Computed values

Fe3Co2Pt in P-3m1; DFT-r2SCAN; net spin moment 2.2 μ_B/atom
WNb2Mo3Co7 in #160; DFT-PBE; net spin moment 0.1 μ_B/atom
lithium ferrophosphate in #82; DFT-r2SCAN; net spin moment 0.6 μ_B/atom [observed: LiFePO4 (orthorhombic olivine, Pnma): saturation moment per atom 0.6286 μB (single crystal, in a saturating field, 5 K, pulsed-field magnetization)]
HfVAsP in #44; vdW-DF-cx; net spin moment 0.1 μ_B/atom
FeRhO4, 2D sheet, in the FeCoO4 lattice; DFT-PBE; net spin moment 0.5 μ_B/atom
FeSi-type manganese silicide, under uniaxial strain of +2% in the [110] direction; AM05; net spin moment 0.5 μ_B/atom [observed: unstrained MnSi (cubic B20, P213): saturation moment per atom 0.2 μB (single crystal, SQUID magnetometry)]
CaGeCrO4 in #62; DFT-r2SCAN; net spin moment 0.0 μ_B/atom
CsNi2F7 in #65; PBE+U; net spin moment 0.0 μ_B/atom
La2FeAlO6 in #148; DFT-r2SCAN; net spin moment 0.5 μ_B/atom
Mn3ZnN in Pm-3m; DFT (LDA); net spin moment 0.6 μ_B/atom
HfWTi2O8 in #44, under uniaxial strain of -2.4% in the [010] direction; DFT-PBEsol; net spin moment 0.2 μ_B/atom
MnS2 in Pa-3; PW91; net spin moment 0.3 μ_B/atom
Zn2NiO3 in #164, under biaxial strain of -1% in the (0001) plane; DFT-PBE; net spin moment 0.0 μ_B/atom
GeVCSn in #156; r2SCAN+rVV10 (remark: not the ground state); net spin moment 0.4 μ_B/atom
WTiV2O8 in #6; WC; net spin moment 0.3 μ_B/atom
VSnS3Se in #156; PBE+D3(BJ); net spin moment 0.2 μ_B/atom
MgCdCo4O6 in P3m1; DFT-PBE; net spin moment 1.0 μ_B/atom
Li2CdMn3O8 in R-3m, -3% biaxial strain in the (11-20) plane; DFT-PBE; net spin moment 0.6 μ_B/atom
LuNi5 in #191; WC; net spin moment 0.2 μ_B/atom
LaMn2Ge2 in #139; DFT (LDA); net spin moment 0.7 μ_B/atom [observed: saturation moment per atom 0.624 μB (single crystal, 10 K, SQUID magnetometry)]
FePt5 in #164; DFT-r2SCAN; net spin moment 0.8 μ_B/atom
CoAgAl2 in #123, under biaxial strain of -2% in the (001) plane; WC; net spin moment 0.1 μ_B/atom
Fe2CoPt in #47, in the Fe2CoCu lattice; DFT-PBEsol; net spin moment 1.4 μ_B/atom
CuMnP in P4/nmm; DFT-PBE; net spin moment 0.0 μ_B/atom